Mg₁₅BeNb₃₂O₉₆ [No. 5] by DFT (r2SCAN) → volume per atom 11 Å³ per atom
BaCa₂Ti₂O₇ [No. 139] by DFT (r2SCAN) → volume per atom 13 Å³ per atom
CaMg₂F₆ [No. 136] by DFT (r2SCAN) → volume per atom 12 Å³ per atom
FeTe₈S₇O₃₂ [No. 1] by DFT (r2SCAN) → volume per atom 15 Å³ per atom
K₁₆GeSi₇Se₈S₁₆ [No. 8] by r²SCAN+rVV10 → volume per atom 28 Å³ per atom
Sc₂FeSi₂ [No. 12] by DFT-PBEsol → volume per atom 16 Å³ per atom
Ca2Mg2Al15 [R-3m] by DFT (r2SCAN) → volume per atom 19 Å³ per atom
Ca₂NdNbO₆ [No. 7] by hybrid DFT (HSE06) → volume per atom 13 Å³ per atom
BaSrBiSbO₆ [No. 146] by DFT (r2SCAN) → volume per atom 15 Å³ per atom
AgTe₂ [No. 12] by r²SCAN+rVV10 → volume per atom 27 Å³ per atom
NaNbN2 [R-3m] by r²SCANh → volume per atom 12 Å³ per atom
perovskite InCrO₃ by r²SCAN+U+rVV10 → volume per atom 10 Å³ per atom
TiSn15H64 [P1] by rev-vdW-DF2 → volume per atom 16 Å³ per atom
Cs₈K₈Pb₁₅AuCl₄₈ [No. 1] by r²SCAN+rVV10 → volume per atom 33 Å³ per atom
CaMgCu₄ [No. 216] by DFT (r2SCAN) → volume per atom 15 Å³ per atom
YAg3Cl6 [R-3] by DFT (r2SCAN) → volume per atom 25 Å³ per atom
CeGa₃ [No. 194] by DFT (r2SCAN) → volume per atom 20 Å³ per atom
ZnTiF₆ [No. 148] by DFT (r2SCAN) → volume per atom 13 Å³ per atom
Sc5Se4S [R-3m] by DFT (r2SCAN) → volume per atom 20 Å³ per atom
Sr₃Lu₄O₉ [No. 146] by r²SCAN+rVV10 → volume per atom 15 Å³ per atom
Li3Mg [Pmm2] by r²SCAN+rVV10 → volume per atom 21 Å³ per atom
Li₅Ni₂CuN₃ [No. 38] by DFT (r2SCAN) → volume per atom 11 Å³ per atom
Y2ReC2 [Pnma] by DFT (r2SCAN) → volume per atom 17 Å³ per atom
Na₂Ba₆Ni [No. 225] by DFT (r2SCAN) → volume per atom 54 Å³ per atom
Sr2Sn [Pnma] by DFT (r2SCAN) → volume per atom 38 Å³ per atom [expt.: volume 37.94 Å³/atom (diffraction)]
TiTeSe [No. 11] by r²SCAN+rVV10 → volume per atom 25 Å³ per atom
rhombohedral Y₂Co₁₇ by DFT (r2SCAN) → volume per atom 13 Å³ per atom
Cs₂NaSbCl₆ double perovskite by r²SCAN+rVV10 → volume per atom 30 Å³ per atom
Fe₂Ni₅Ga [No. 69] by DFT (r2SCAN) → volume per atom 11 Å³ per atom
Ba₁₅CaCu₈O₂₄ [No. 5] by r²SCAN+U → volume per atom 17 Å³ per atom
SrPd₅ [No. 191] by DFT-PBEsol → volume per atom 18 Å³ per atom [expt.: volume 18.37 Å³/atom (diffraction)]
GdCrO₄ [No. 141] by r²SCAN+U → volume per atom 14 Å³ per atom [expt.: volume 13.66 Å³/atom (diffraction)]